formula & space group & case & experiment & theory & remark & result \\
\hline
In2Al3P2As3 & R3m & (11-20) surface, 6.1 Å film & - & DFT (LDA) & - & E$_{vac}$ − E$_{VBM}$ 5.47 eV \\
C15 MgZn2 & Fd-3m & Ti substituting for Mg, 1 in 8 & - & revPBE & - & substitutional energy -0.06 eV \\
ZnTiAs$_2$S$_8$ & C2 & - & - & DFT (LDA) & doubtful: the gap is so narrow that the bands may be inverted & hole effective mass (harmonic mean over directions) 1.168 m₀ \\
NbSe$_{2}$Te$_{2}$W & - & nanosheet & - & DFT-PBE & doubtful: it includes the strain energy of another functional's geometry & mixing enthalpy ΔH$_{mix}$ with respect to NbWSe$_4$ and NbWTe$_4$ in the same 2D structure 8.131 meV per atom \\
YIn$_2$GaO$_6$ & R3 & neutral In vacancy (site 1 of 2), 40-site supercell & - & DFT-r2SCAN & - & total spin magnetic moment of the cell 3 μ_B; largest local spin magnetic moment μ$_{spin}$ 0.559 μ_B \\
B1 MgO & - & - & bulk modulus 163.1 GPa (experimental value quoted from Sinogeikin and Bass) & DFT-PBEsol & - & bulk modulus 149 GPa \\
ordered BiSbSe$_{0.5}$STe$_{1.5}$ & - & 2D slab & - & DFT-PBE & - & CBM depth below vacuum 4.75 eV \\
AlGaO$_3$ & Cm & - & - & DFT (LDA) & - & volume per atom 9.8 Å3/atom \\
Cu$_3$TaSe$_2$S$_2$ & Cmm2 & - & - & DFT-PBE & - & one-third of the trace of the high-frequency dielectric tensor 6.428; n$_{avg}$ (long-wavelength limit, mean over directions) 2.535 \\
ordered In$_{0.5}$Al$_{0.5}$Sb$_{0.5}$P$_{0.5}$ & Cm & - & - & DFT-HSE06 & - & calculated electronic band gap 1.73 eV \\
theta-Al$_2$Cu & - & - & - & DFT (LDA) & - & average DOS within approximately ±0.4 eV of the Fermi level 0.347 states/eV per atom \\
Sn$_2$PtS$_2$Se$_4$ & Cm & - & - & vdW-DF-cx & doubtful: the gap is so narrow that the bands may be inverted & conduction-band effective mass 0.34 m₀ \\